C22H18O6 in C2 by r2SCAN+rVV10 -> C11 27.9 GPa, C12 8.6 GPa, C13 19.5 GPa, C22 21.8 GPa, C23 5.0 GPa, C33 32.6 GPa
OsCs6P4 in P63mc by r2SCAN+rVV10 -> formation enthalpy -0.45 eV atom⁻¹
Ga2ZnMg2 in Amm2 by r2SCAN meta-GGA -> compression modulus 59 GPa
PdNiLiO4 in Imma by HSE06 hybrid DFT -> calculated minimum direct energy gap 2.34 eV
Y5S4 in R-3m by r2SCAN meta-GGA (remark: metallic, and in good metals electrons carry most of the heat) -> volumetric mass density 4.63 g/cm³, bulk modulus (K) 84.5 GPa, θ_Debye 314 K, κL,min 0.73 W/mK
FeCoSr4O8 in Cmmm by r2SCAN+U -> effective hole mass parallel to a 0.31 m_0, hole effective mass along [001] 0.96 m_0, mh* along b 1.2 m_0
Rb2HfAs2S6 in P-3 by r2SCAN+rVV10 -> nearest-neighbour As–S distance 2.27 angstrom, nearest-neighbour Hf–S distance 2.55 angstrom, nearest-neighbour Rb–S distance 3.31 angstrom
Pd2Co3AgSe8 in R3m by HSE06 hybrid DFT -> calculated VBM–CBM gap 0.00 eV
LiHf2Al9 in P4/mmm by r2SCAN meta-GGA -> calculated VBM–CBM gap 0.00 eV
HfScB4 in P6/mmm by r2SCAN meta-GGA (remark: metallic, and in good metals electrons carry most of the heat) -> electron thermal conductivity ke at 300 K (WF law) 98 W/mK, bulk-to-shear modulus ratio 0.97, longitudinal wave speed cL 8.48 km/s, vt 5.59 km/s, average acoustic velocity 6.12 km/s, θ_Debye 847 K, κL,min 2.4 W/mK
Al4Pt2Rh in R-3m by r2SCAN meta-GGA -> shear modulus μ 95.5 GPa, E 243 GPa, ν 0.27, volumetric mass density 9.45 g/cm³, bulk modulus (K) 178 GPa, elastic anisotropy index Aᵁ 0.00
La2CaBaSe4 in P2/m by r2SCAN+rVV10 -> compression modulus 59 GPa
C8H14F2O5 in P-1 by r2SCAN+rVV10 -> C11 14.1 GPa, C12 13.7 GPa, C13 9.2 GPa, C22 43.0 GPa, C23 15.8 GPa, C33 39.1 GPa
GaInScY in F-43m by r2SCAN meta-GGA -> reflectance at 450 nm 57 %, reflectance at 550 nm 59 %, reflectance at 633 nm 58 %, reflectance at 650 nm 58 %
ZnAgLaF6 in P42nm by r2SCAN meta-GGA -> nearest-neighbour Zn–F distance 2.01 angstrom, nearest-neighbour La–F distance 2.33 angstrom, nearest-neighbour Ag–F distance 2.39 angstrom
KNpO3 in Pnma by r2SCAN meta-GGA -> magnitude of ms(Np) with SOC 1.61 Bohr magnetons, total ms (with SOC) 1.87 μB per formula unit
AlWV2 in Ama2 by r2SCAN meta-GGA -> DOS(EF) (with SOC) 0.95 per eV per atom, cohesive energy with SOC 5.28 eV atom⁻¹
Sr2SiSe4 in P21/m by r2SCAN+rVV10 -> bulk-to-shear modulus ratio 2.15, longitudinal wave speed cL 3.61 km/s, vt 1.93 km/s, average acoustic velocity 2.16 km/s, θ_Debye 213 K, κL,min 0.46 W/mK
GaMg2BiO6 in R3 by r2SCAN meta-GGA -> atomic volume 10.9 Å³/atom
CoCsS2 in C2/m by HSE06 hybrid DFT -> calculated VBM–CBM gap 1.85 eV
La6GeAs2S3 in C2/m by r2SCAN+rVV10 -> mean energy of the filled sulfur 3p states measured from the Fermi level -4.31 eV
hexagonal MoTe2 by r2SCAN+rVV10 -> C11 129 GPa, C12 32.6 GPa, C13 11.5 GPa, C33 43.5 GPa, C44 18.1 GPa; vs measured: C33 = 54 GPa (Raman interlayer breathing mode frequencies), C44 = 25 GPa (Raman interlayer shear mode frequencies)
PuTe2O6 in P21/c by r2SCAN+U -> distance to the convex hull 2 meV per atom, volumetric mass density 7.17 g/cm³
Zr2Mg2C in R-3m by r2SCAN meta-GGA -> worst-axis resistivity scaling figure of merit ρ0 × λ 37.8 ×10⁻¹⁶ Ω m²